crystal, symmetry, system, experimental value, functional, remark, result
Zn2ZrO4, Pc, -, -, r2SCAN, -, formation enthalpy -2.51 eV/atom
FeTlCO4, "P4/nmm, #129", -, -, r2SCAN+U, -, formation enthalpy -1.16 eV/atom
Sr2Ca2MnFeNb2O11F, Cc, -, -, r2SCAN, -, average volume per atom 12.5 A^3/atom
Sn2ZrHfO6, "R-3m, #166", -, -, r2SCAN+rVV10, -, formation enthalpy -2.60 eV/atom
brownmillerite-type dicalcium aluminate, -, (011) face, -, r2SCAN, may be polar, surface energy per unit area 1.70 J/m^2
Zn3Cr2O8, Cmce, -, -, r2SCAN+U, -, net magnetization 0.15 Bohr magnetons per atom
Sc2Cd2O5, "Cm, #8", -, -, r2SCAN, -, formation enthalpy -2.66 eV/atom
Cu3(PO4)2, P21/c, -, Cu3(PO4)2 (P-1): ordered moment 0.68 μB (for Cu), r2SCAN, -, maximum atomic magnetic moment μ_max 0.69 Bohr magnetons; saturation magnetization 0.00 T; min(E_non-FM) − EFM -16 meV per magnetic atom
C5H5N3S3, "C2/c, #15", (10-1) face, -, r2SCAN+rVV10, -, surface energy per unit area 0.13 J/m^2
PdMn2Cr, "Pmma, #51", -, -, r2SCAN, -, formation enthalpy -0.23 eV/atom
Mn2V, "I4/mmm, #139", -, -, r2SCAN, -, mass per unit volume 6.37 g/cc; energy relative to the most stable decomposition products -12 meV per atom; cohesive energy Ec 3.87 eV/atom; Fermi-level density of states 0.48 per eV per atom
magnesium germanium nitride, "R-3m, #166", -, -, r2SCAN, -, average volume per atom 9.4 A^3/atom